ordered In₀.₆Al₀.₄P(010) surface (Cm) (thickness t = 6.1 Å) was studied in hybrid DFT (HSE06), where its calculated bandgap energy equals 1.32 eV. Experimentally, In0.6Al0.4P (alloy, P63mc) has a band gap of 2.23 eV (nanostructure, 300 K, photoluminescence).

Within TASK, BaAgSi (P2₁3) is found to have a calculated bandgap energy of 0.00 eV.

Pd₃AgTe(010) surface (P2₁/m) (thickness t = 9.4 Å) was studied in r2SCAN+SOC, where its calculated bandgap energy equals 0.00 eV.

Within DFT (LDA), the (110) surface of ZrPdIn2 (Cmcm) (8.1 Å film) is found to have a calculated bandgap energy of 0.00 eV.

The (11-20) surface of LiLuTe2 (P-3m1) (6.3 Å film) was studied in hybrid DFT (HSE06), where its calculated bandgap energy equals 2.14 eV.

Within DFT (r2SCAN), Sc₃Zn₇Ga₂(100) surface (C2/m) (thickness t = 8.5 Å) is found to have a calculated bandgap energy of 0.00 eV.

Co2AuSn4 (R-3m) was studied in hybrid DFT (HSE06), where its calculated bandgap energy equals 0.00 eV.

Within DFT (r2SCAN), TaMn₅Al₄(110) surface (P4/mmm) (thickness t = 8.4 Å) is found to have a calculated bandgap energy of 0.00 eV.

Within hybrid DFT (HSE06), the (100) surface of In5Al (Cmmm) (10.1 Å film) is found to have a calculated bandgap energy of 0.00 eV.

YPt₂In(100) surface (P2₁/m) (thickness t = 10.5 Å) was studied in hybrid DFT (HSE06), where its calculated bandgap energy equals 0.00 eV.

FeTeO₃F(001) surface (P2₁/c) (thickness t = 12.3 Å) was studied in PBEsol+DMFT (remark: not the ground state), where its calculated bandgap energy equals 3.08 eV.

Within rev-vdW-DF2, La₂GeI₂ (R3̄m) is found to have a calculated bandgap energy of 0.36 eV.

Within HISS+SOC, NaAlI₄(100) surface (I4̄) (thickness t = 17.8 Å) is found to have a calculated bandgap energy of 5.08 eV.

Within r2SCAN+D3(BJ), InGa₅Se₂S₄ (Cm) is found to have a calculated bandgap energy of 1.61 eV.

Mg₅Sb(100) surface (Cmmm) (thickness t = 4.4 Å) was studied in DFT (r2SCAN), where its calculated bandgap energy equals 0.00 eV.

The (100) surface of MgAg2GeSe4 (I-4) (5.9 Å film) was studied in HISS, where its calculated bandgap energy equals 2.95 eV.

Mg₂AgF₅ (Cmcm) was studied in N12-SX, where its calculated bandgap energy equals 4.08 eV.

Mg₂ZnSi(010) surface (Amm2) (thickness t = 11.7 Å) was studied in BLYP, where its calculated bandgap energy equals 0.00 eV.

Within DFT (r2SCAN), InBN₂(110) surface (I4̄2d) (thickness t = 4.8 Å) is found to have a calculated bandgap energy of 0.60 eV.

Within hybrid DFT (HSE06), BaRu₂O₆(112̄0) surface (P3̄1m) (thickness t = 7.9 Å) is found to have a calculated bandgap energy of 0.00 eV.

Ca₃Mg₂Ga(100) surface (Cmmm) (thickness t = 8.0 Å) was studied in hybrid DFT (HSE06), where its calculated bandgap energy equals 0.00 eV.

Within GW (G0W0 from r2SCAN), ZnBi₂F₁₂ (P1̄) is found to have a calculated bandgap energy of 5.57 eV.

Within HSEsol, Sc₆Ga₂N(111) surface (Fm3̄m) (thickness t = 15.0 Å) is found to have a calculated bandgap energy of 0.00 eV.

Within hybrid DFT (HSE06), the (11-20) surface of Si4CGe3 (P3m1) (9.2 Å film) is found to have a calculated bandgap energy of 0.69 eV.

Within DFT-PBEsol, TiCo₂Al(100) surface (Imm2) (thickness t = 7.7 Å) is found to have a calculated bandgap energy of 0.00 eV.

Within DFT (r2SCAN), Rh₃Cu₇(110) surface (C2/m) (thickness t = 7.0 Å) is found to have a calculated bandgap energy of 0.00 eV.

CaY₃In₈ (R3m) was studied in DFT-PBEsol, where its calculated bandgap energy equals 0.00 eV.

Within N12, Sc₄Pd₂AgIn(101̄0) surface (R3̄m) (thickness t = 6.8 Å) is found to have a calculated bandgap energy of 0.00 eV.

Within hybrid DFT (HSE06), the (010) surface of Cd4HgS3Te2 (Cm) (4.3 Å film) is found to have a calculated bandgap energy of 2.77 eV.

ZrVGe (I4/mmm) was studied in PBEsol+DMFT, where its calculated bandgap energy equals 0.00 eV.

Within hybrid DFT (HSE06), Ti₂Cr₂C₃(110) surface (C2/m) (thickness t = 11.3 Å) is found to have a calculated bandgap energy of 0.00 eV.

Within DFT-PBEsol, Cd₄Zn₄Te₃S₅ (Cm) is found to have a calculated bandgap energy of 0.51 eV.